First-principles data

Formula & Space group & Case & Method & Remark & Result & measured \\
\hline
L12 Pt3Ag & Pm-3m & +2% uniaxial strain along [110], other dimensions held & r2SCAN meta-GGA & - & DOS within ~0.2 eV of EF 0.903 states/eV per atom; mean Fermi velocity ⟨vF⟩ 4.238 10⁵ m/s; strain energy per atom 5.746 meV per atom; uniaxial stress σ (positive in tension) 5.568 GPa & - \\
XeCl2 & I4/mmm & - & r²SCAN+D3(BJ) & - & E_f -0.08 eV per atom & - \\
AuPd2Sn2Sb & R-3m & - & PET-OMAD-S (machine-learned potential) & - & incompressibility 89 GPa & - \\
MgCu2GeTe4 & I-4 & - & r2SCAN meta-GGA & - & E_f -0.33 eV per atom & - \\
NiSbSe & Pmn21 & - & WC & - & DOS within ~0.2 eV of EF 0.579 states/eV per atom & - \\
AgMn3Ca2Ge4 & C222 & - & HSE06 hybrid DFT & - & E_f -0.39 eV per atom & - \\
PdLaGe2Si & I4mm & +1% equibiaxial strain in (100) & HISS & - & DOS within ~0.2 eV of EF 0.202 states/eV per atom; average in-plane stress (tensile positive) 1.783 GPa & - \\
YCoIn5 & P4/mmm & - & PBEsol+DMFT & - & calculated energy gap 0.00 eV & - \\
ZnAuPd & I4mm & +2.25% equibiaxial strain in (001) & HSE06 hybrid DFT & - & mean atomic volume 15.6 Å³ per atom & - \\
TiZrF4 & Pm & - & HSE06+D3 & - & highest Gamma-point phonon wavenumber of the calculated cell 524.3 cm-1; mixing energy relative to TiF2 and ZrF2 in the R3m structure 16.95 meV per atom & - \\
AlTi2C & R3m & - & r2SCAN meta-GGA & - & resistivity–mean free path product in the basal plane 13.64 10⁻¹⁶ Ω m²; ρ0 × λ (∥ c) 105.7 10⁻¹⁶ Ω m²; total-energy difference E − E_P63/mmc 27.16 meV per atom & - \\
V10NbTa & C2/m & - & PET-OMat-S (machine-learned potential) & - & incompressibility 164 GPa & - \\
ZnAu3 & P4/mmm & - & DFT-LDA & - & E_f -0.15 eV per atom & - \\
Ag3Pd & I4/mmm & - & GGA-PBEsol & - & E_f -0.05 eV per atom & - \\
Na3As (sodium arsenide) & P6_3/mmc & - & GGA-PBEsol & doubtful: the gap is so narrow that the bands may be crossed or inverted & calculated smallest direct gap 0.135 eV & - \\
LuSb2O4Cl & P4/mmm & +0.8% biaxial strain in the (100) plane & GGA-PBEsol & without LO-TO splitting & highest-frequency Γ mode without LO–TO splitting 555 cm-1 & - \\
As2TlO4F & C2/m & - & r2SCAN meta-GGA & doubtful: it relaxed to a cell whose proportions differ from the given one's by over 8% & E_f -1.04 eV per atom & - \\
KGaH4 & F-43m & - & HISS & - & mean atomic volume 16.4 Å³ per atom & KGaH4 (Pnma): volume = 15.26 Å³/atom (diffraction) \\
Zn3BeS2Se2 & Cmm2 & - & PET-OMat-S (machine-learned potential) & without LO-TO splitting & highest-frequency Γ mode without LO–TO splitting 460 cm-1 & - \\
CoSc2 & I4/mcm & - & HSE12s & - & DOS within ~0.4 eV of EF 0.846 states/eV per atom & - \\
ZrBi2MgO6 & R-3 & - & SCAN+rVV10 & doubtful & harmonic average of the effective mass of holes over crystal directions 1.629 m_e & - \\
Cd5MgS4Te2 & Cm & - & WC & - & E_f -0.64 eV per atom & - \\
Pb3HgSTe3 & Pm & - & rSCAN & - & mean atomic volume 37.9 Å³ per atom & - \\
Al3Co2 & P-3m1 & - & HSE06 hybrid DFT & - & lowest optical phonon frequency at Γ (imaginary shown as negative) 215.3 cm-1 & - \\
ScVO3 & R3c & - & r²SCAN+D3(BJ)-ATM & - & net magnetization 0.40 Bohr magnetons per atom & - \\
MoNbHf4C6 & C2/m & - & HSE06 hybrid DFT & - & DOS within ~0.4 eV of EF 0.204 states/eV per atom & - \\
CuNiMo & I4mm & - & OFR2 & - & mean atomic volume 12.3 Å³ per atom & - \\
CuNiCaSi2 & I-4m2 & - & GGA-PBEsol & - & C33 187.0 GPa; C44 63.43 GPa; direction-averaged ωp 5.572 eV; ωp (basal plane) 5.373 eV; Drude plasma energy ħω_p along the c axis 5.950 eV; product of resistivity and electron mean free path, averaged over directions 10.00 10⁻¹⁶ Ω m² & - \\
ScNbO4 & C2/m & - & GGA-PBEsol & - & polarization-averaged long-wavelength refractive index 2.163 & - \\
Cd5ZnSe2Te4 & P3m1 & - & LC-ωPBE & - & calculated energy gap 5.53 eV & - \\
ZrAuCuAl & F-43m & - & GGA-PBEsol & without LO-TO splitting & highest-frequency Γ mode without LO–TO splitting 228 cm-1 & - \\
NiLaO4 & P-1 & - & HSE06 hybrid DFT & - & maximum local spin moment 0.887 Bohr magnetons & - \\